Calculated properties

MoW3S8 (R3m) | SevenNet-l3i5+D3(BJ) (machine-learned potential) | mean atomic volume 17.3 Å³ per atom
RuCoNiSi6 (I4mm), 6 GPa | r2SCAN | mean atomic volume 13.0 Å³ per atom
rock-salt ScAs (Fm-3m) | RPBE | mean atomic volume 21.2 Å³ per atom; vs expt.: volume = 20.39 Å³/atom (diffraction)
NbSnS3Se (P3m1) | PBE+D3(BJ) | mean atomic volume 21.2 Å³ per atom
CoIn3 (P42/mnm) | PET-OMAD-S (machine-learned potential) | mean atomic volume 20.1 Å³ per atom; vs expt.: volume = 20.70 Å³/atom (diffraction)
Hf3GeO8 (Cmmm), 12 GPa | r2SCAN | mean atomic volume 9.8 Å³ per atom
Ge2C (I4/mmm) | rev-vdW-DF2 | mean atomic volume 15.0 Å³ per atom
Ba2AgSi3 (Fddd) | PBE | mean atomic volume 26.8 Å³ per atom; vs expt.: volume = 26.30 Å³/atom (diffraction)
InB2N2Sb (P3m1) | rev-vdW-DF2 | mean atomic volume 12.2 Å³ per atom
MgSiAs2O8 (Amm2), uniaxially strained by -2% along [010] | PBEsol | mean atomic volume 11.2 Å³ per atom
Ru3Ir5 (Amm2), biaxial ε_∥ = +2.4%, (001) plane | r2SCAN | mean atomic volume 14.5 Å³ per atom
Ga3InN4 (Cmmm) | LDA | mean atomic volume 9.9 Å³ per atom
CdHg2Te3 (Imm2), biaxial ε_∥ = -1.2%, (001) plane | LDA | mean atomic volume 33.6 Å³ per atom
BaSb2 (P21/m) | PBE | mean atomic volume 36.5 Å³ per atom
FeIr3Sn4 (R3) | MACE-MPA-0 (machine-learned potential) (remark: not the ground state) | mean atomic volume 17.4 Å³ per atom
W2RuFe3 (Ama2), biaxial ε_∥ = -1%, (010) plane | MACE-MPA-0 (machine-learned potential) | mean atomic volume 12.7 Å³ per atom
PtPdGeSi (Pmn21) | PET-OMAD-S (machine-learned potential) | mean atomic volume 15.3 Å³ per atom
ScGaN2 (R-3m), biaxial ε_∥ = -0.5%, (0001) plane | PET-MAD-S 1.6 (machine-learned potential) | mean atomic volume 10.3 Å³ per atom
K3Mo2O7Cl (P63/mmc) | PET-OMat-S (machine-learned potential) | mean atomic volume 19.4 Å³ per atom
RuCuAl4 (I422) | optB88-vdW | mean atomic volume 15.8 Å³ per atom
W2Mo2S5Se3 (Pm), uniaxially strained by +2.4% along [100] | PBE+D3(BJ) | mean atomic volume 18.6 Å³ per atom
HfZrTi2Si2Ge2 (Pm), biaxial ε_∥ = -1%, (100) plane | PBE | mean atomic volume 16.7 Å³ per atom
ScLaO3 (C2/c) | MACE-MPA-0 (machine-learned potential) | mean atomic volume 13.6 Å³ per atom; vs expt.: ScLaO3 (Pnma): volume = 13.31 Å³/atom (diffraction)
rokühnite (H4FeO2Cl2) | PET-OMat-S (machine-learned potential) (remark: doubtful: it relaxed to a cell whose proportions differ from the given one's by over 8%) | mean atomic volume 14.0 Å³ per atom; vs expt.: volume = 12.57 Å³/atom (diffraction)